Computed values

crystal	space group	system	experiment	theory	remark	result
Ta2Nb2Cr6CoNi	P2/m	-	-	SCAN+rVV10	-	near-Fermi-level density of states (DOS, window half-width ≈ 0.4 eV) 1.212 states/eV per atom
CaSnBr4	C2/m	-	-	r2SCAN+rVV10	-	E_f -1.75 eV per atom
RuIr2Ge	Fm-3m	-	-	PBEsol	without LO-TO splitting	highest optical phonon frequency at Γ 170 cm⁻¹
CsRbK2Sr4Bi4	I4mm	-	-	HSE06	-	computed Eg^dir 1.250 eV; hole effective mass mh* harmonically averaged over directions 0.826 m_e; median ħω of optical transitions 3.428 eV
W3ZrS6Te2	Imm2	-2% uniaxial strain along [001]	-	r2SCAN+rVV10	-	near-Fermi-level density of states (DOS, window half-width ≈ 0.4 eV) 0.389 states/eV per atom
Mn4Pd3Ni	I4/mmm	-	-	PBEsol	-	arithmetic mean of the Voigt and Reuss shear moduli 54.56 GPa; modulus of elasticity (Hill average) 146.7 GPa; elastic constant C11 226.8 GPa; elastic constant C12 86.47 GPa; elastic constant C13 151.4 GPa; elastic constant C33 188.1 GPa
PdNb2S6	C2/m	+2.4% biaxial strain in the (010) plane	-	vdW-DF2	-	atomic volume 22.8 Å^3/atom
Ta3Ti2W3	Immm	+0.8% uniaxial strain along [001]	-	HISS	-	atomic volume 16.8 Å^3/atom
wurtzite-stannite Ag2HgSnSe4	-	-2% uniaxial strain along [001]	-	HSE06	-	computed band gap 0.47 eV
V2Ir	I4/mmm	-	-	PET-OMat-S (machine-learned potential)	without LO-TO splitting	highest optical phonon frequency at Γ 340 cm⁻¹
Na2SrSiSe4	I-42m	-	-	PBEsol	-	computed Eg^dir 2.282 eV
Li	I4/mmm	-	Li (Im-3m): shear modulus 4.22 GPa, transverse speed of sound 2.29 km/s (polycrystal, 295 K, ultrasonic pulse-echo); Li (bcc, Im-3m): Young's modulus 11.7 GPa, Poisson's ratio 0.359, longitudinal speed of sound 6030 m/s (293 K), Debye temperature 335 K (calorimetric, low-temperature limit)	CHGNet 0.3.0 (machine-learned potential)	doubtful	arithmetic mean of the Voigt and Reuss shear moduli 8.35 GPa; modulus of elasticity (Hill average) 21.93 GPa; νH 0.314; isotropic aggregate VP 7.422 km/s; polycrystalline shear wave velocity 3.865 km/s; θD from the mean sound velocity 469.5 K